First-principles data

| formula | space group | system | functional | remark | result | experiment |
|---|---|---|---|---|---|---|
| theta-Ni2Si | P63/mmc | - | GGA-PBE | - | volume 11.0 Å³/atom | volume = 10.51 Å³/atom (diffraction) |
| In3GaS4 | Cm | lattice fixed to that of In3GaSe4 | HSE06@PBE | - | calculated band gap 1.05 eV | - |
| RbLaSn2O6 | P4/mmm | - | WC | - | calculated smallest direct gap 1.819 eV | - |
| ZrTiS4 | Cmmm | - | WC | - | formation energy -1.49 eV/atom | - |
| CoCrS2Br2 | - | freestanding sheet | HSE | - | largest spin moment on one atom 3.031 μB | - |
| YAlO3 | Imma | at a pressure of 2 GPa | HSE06@PBE | - | calculated band gap 6.30 eV | - |
| CdHgSe2 | P-4m2 | - | GGA-PBE | doubtful | shear modulus (Hill average) 13.16 GPa; Young's modulus (Hill average) 35.88 GPa; elastic constant C11 66.12 GPa; elastic constant C12 26.69 GPa; elastic constant C13 38.63 GPa; elastic constant C33 52.98 GPa | - |
| Mn2SeTe | C222 | - | GGA-PBEsol | - | transverse speed of sound in a polycrystal 1.414 km/s; elastic Debye temperature 161.6 K | - |
| InS | P-6m2 | on the lattice of InSe | PBE+D3(BJ) | - | calculated smallest direct gap 0.386 eV | unstrained InS (β, orthorhombic): smallest direct gap = 2.58 eV |
| SnGeTe2 | Pmn21 | biaxially strained by -0.75% in the (010) plane | rVV10 | - | volume 31.6 Å³/atom | - |
| Ga2PAs | P-4m2 | - | GW (G0W0@PBE) | - | calculated band gap 1.81 eV | Ga2PAs (alloy, F-43m): band gap = 2.0 eV (300 K) |
| Al2PAs | R3m | - | PBE0 | - | calculated smallest direct gap 3.702 eV | - |
| Rb2CaH4 | I4/mmm | - | WC | without LO-TO splitting | highest zone-center phonon frequency 1166 cm-1 | - |
| VTaO4 | Cmc21 | - | r²SCAN | - | volume 11.6 Å³/atom | - |
| Sn3As2 | Pn-3m | - | LDA | - | density of states within about 0.2 eV of the Fermi level 0.338 states/eV per atom | - |
| PbSi2 | C2/m | biaxially strained by +1.6% in the (001) plane | vdW-DF-C09 | - | calculated band gap 0.00 eV | - |
| WSTe | R3m | - | MACE-MPA-0 (machine-learned potential) | doubtful: it includes the strain energy of another functional's geometry | formation energy -0.39 eV/atom | - |
| Sc3In2N5 | I4/mmm | - | GGA-PBEsol | - | formation energy -1.17 eV/atom | - |
| KNbO3 | Amm2 | started as Pm | PBEsol0 | - | calculated smallest direct gap 5.045 eV | - |
| TiWN | Cmmm | - | r²SCAN | - | density of states within about 0.2 eV of the Fermi level 0.604 states/eV per atom | - |
| HgMnTe2 | P-4m2 | biaxially strained by -0.75% in the (001) plane | LDA | - | largest spin moment on one atom 3.906 μB; energy relative to the unstrained cell 0.429 meV/atom; mean in-plane stress, positive in tension -0.298 GPa | - |
| In2GaAl3N6 | P3m1 | - | PET-OMat-S (machine-learned potential) | without LO-TO splitting | highest zone-center phonon frequency 782 cm-1 | - |
| SnO2 | P6222 | - | LDA | - | volume 21.8 Å³/atom | SnO2 (P42/mnm): volume = 11.92 Å³/atom (diffraction) |
| rock-salt PbTe | Fm-3m | biaxially strained by +2% in the (001) plane | LDA | - | volume 33.3 Å³/atom | unstrained PbTe (Fm-3m): volume = 33.73 Å³/atom (diffraction) |